HSE06 gives the (110) face of Heusler AlPd₂Sc (Fm3̄m) (11.1-Å-thick slab) a density of states within about 0.2 eV of the Fermi energy of 0.475 states/eV per atom.

HSE06 predicts that a (010) film of Y2CuTe (about 11 Å thick (on the ordered crystal's own axes)) has a theoretical energy band gap of 0.00 eV.

LDA predicts that the (112̄0) face of InSc₂Se (R3̄m) (5.4-Å-thick slab) has a work function Φ of 3.54 eV.

TASK gives the (001) face of VK₂Br₆ (C2/m) (11.8-Å-thick slab) a maximum local spin moment of 1.280 Bohr magnetons.

r²SCAN+D3(BJ)-ATM gives WV2O6 (P42/mnm) a density of states within about 0.4 eV of the Fermi energy of 0.369 states/eV per atom, a spin polarisation near the Fermi level of 99.23 % and a maximum local spin moment of 1.566 Bohr magnetons. Experimentally, it has an ordered moment of 0.9 μB (for V, neutron powder diffraction).

rMS-RPBEl gives chalcopyrite CdGeAs₂ a theoretical HOMO-LUMO energy gap ΔE_HL of 0.101 eV.

HSE06 gives the neutral O vacancy (next to 2 V) in V₂HfSr₃O₉ (P3̄m1) (calculated in a cell of 30 atoms) a density of states within about 0.4 eV of the Fermi energy of 0.082 states/eV per atom, a spin polarisation near the Fermi level of 99.95 %, a total magnetization of the cell of 6 Bohr magnetons and a maximum local spin moment of 1.395 Bohr magnetons.

LDA predicts that the neutral In vacancy (site 2 of 6) in ordered InP₀.₈₇₅As₀.₁₂₅ (Amm2) (calculated in a cell of 32 atoms) (remark: doubtful) has a total magnetization of the cell of 0.000 Bohr magnetons and a maximum local spin moment of 0.000 Bohr magnetons.

HSE06 predicts that Ga substituting for Zn (site 4 of 5) in MgHg2Zn5S8 (P3m1) (1 in 15) (remark: doubtful: the k-mesh, or the interpolation on it, may be too coarse) has a theoretical maximum gap around the Fermi energy of 1.216 eV.

SCAN gives ordered Ba₂SiTe₃.₅S₀.₅ (Pm) a reciprocal of the direction-averaged inverse hole effective mass of 0.968 m_0.

PBEsol predicts that a (110)-oriented slab of PtFeSc₂ (slab thickness of about 11 Å) has a lattice parameter a of 4.496 Å, a unit-cell parameter b of 6.237 Å, a mean nearest-neighbor separation of 2.686 Å and a z_max − z_min of the atomic positions of 9.081 Å.

rVV10 gives a freestanding sheet of SiBiTe₃ (R3̄) (thickness of 3 layers) an E_vac − E_VBM of 5.11 eV.

LDA predicts that Mg3Y3IrCuZn (P3) has a density of states within about 0.4 eV of the Fermi energy of 0.787 states/eV per atom.

r²SCAN gives Zn on the Ga site in ordered Ba₀.₅Sr₀.₅Ga₂O₄ (Imm2) (substituted fraction x = 1/8) a total magnetization of the cell of 1 Bohr magnetons and a maximum local spin moment of 0.367 Bohr magnetons.

HSE06 gives Sn₆Zn₆ZrLa₅ (P3̄1m) (intermediate pair) (remark: doubtful: it includes the strain energy of another functional's geometry) an energy of the pair relative to the two isolated defects of -0.297 eV.

BEEF-vdW predicts that Ag on the Zn site in ZnPt₆Sc (P4/mmm) (substituted fraction x = 1/4) has a substitution energy E_sub of 1.55 eV.

HISS gives the (11-20) surface of ZnInPS (R3m) (4.0 Å film) (remark: doubtful: it includes the strain energy of another functional's geometry) a surface energy σ of 0.48 J/m².

r²SCAN gives Bi₄NiCo₃Zr₄ (P4̄3m) a transverse elastic wave velocity in the polycrystal of 2.565 km s⁻¹ and a Debye temperature derived from elastic moduli of 314.3 K.

r²SCAN predicts that the (110) surface of Sc5Pd4Al (P4/mmm) (7.0 Å film) has a surface energy σ of 1.32 J/m².

optB88-vdW predicts that the (110) face of CuLa₃ (P4/mmm) (10.3-Å-thick slab) (remark: doubtful: it includes the strain energy of another functional's geometry) has a surface energy σ of 0.86 J/m².

PET-OMAD-S (machine-learned potential) gives InScLi₂Te₄ (Fdd2) a formation energy from the elements of -0.83 eV per atom.

r²SCAN gives Sn on the Sb site (site 1 of 2) in ordered AlAs₀.₆Sb₀.₄ (Cm) (substituted fraction x = 1/6) a lattice parameter a of 13.82 Å, a unit-cell parameter b of 4.101 Å, a unit cell dimension c of 10.26 Å, a ⟨d_NN⟩ (dopant site, 4-fold coordination) of 2.638 Å and a change in average atomic volume of 0.047 %.

r²SCAN predicts that NiAgBi2 (P-3m1) has a density of states within about 0.2 eV of the Fermi energy of 0.372 states/eV per atom and a Fermi-surface average of v_F of 7.331 10⁵ m/s.

HISS+SOC gives the (112̄0) face of InSbSnS (R3m) (9.5-Å-thick slab) an E_vac − E_CBM of 3.82 eV.

r²SCAN gives Sn on the Bi site in BiTl₂YS₄ (P2/m) (substituted fraction x = 1/4) a lattice parameter a of 7.049 Å, a unit-cell parameter b of 4.042 Å, a unit cell dimension c of 7.807 Å, a ⟨d_NN⟩ (dopant site, 6-fold coordination) of 2.737 Å and a change in average atomic volume of -0.995 %.

HSE06 gives the (112̄0) face of Pt₂LaSrAs₂ (P3̄m1) (8.6-Å-thick slab) (remark: doubtful: it includes the strain energy of another functional's geometry) a surface energy σ of 1.15 J/m².

SG4 predicts that the neutral Al vacancy (site 2 of 4) in Al₈NbHf₃ (R3m) (relative to the pure elements, supercell of 48 atoms) (remark: doubtful: it includes the strain energy of another functional's geometry) has an E_form of 1.16 eV.

HSE06 predicts that K₂SiAs₂ (Ibam) has a theoretical maximum gap around the Fermi energy of 1.737 eV and a theoretical HOMO-LUMO energy gap ΔE_HL of 1.737 eV.

r²SCAN predicts that ordered AlP₀.₆₂₅As₀.₃₇₅ (Cm) has a lattice parameter a of 12.88 Å, a unit-cell parameter b of 7.838 Å and a unit cell dimension c of 6.784 Å.

MS1 predicts that NaCN4H3O (Pmma) (remark: doubtful) has a reciprocal of the direction-averaged inverse hole effective mass of 1.828 m_0.

r²SCAN predicts that layered perovskite Sr2RuO4 (I4/mmm) has a density of states within about 0.4 eV of the Fermi energy of 0.462 states/eV per atom.

HSE06 predicts that Ga on the Ge site (site 3 of 3) in ordered Ge₀.₇₅Si₀.₂₅ (Pmc2₁) (substituted fraction x = 1/24) has a theoretical maximum gap around the Fermi energy of 0.561 eV and a theoretical HOMO-LUMO energy gap ΔE_HL of 0.000 eV.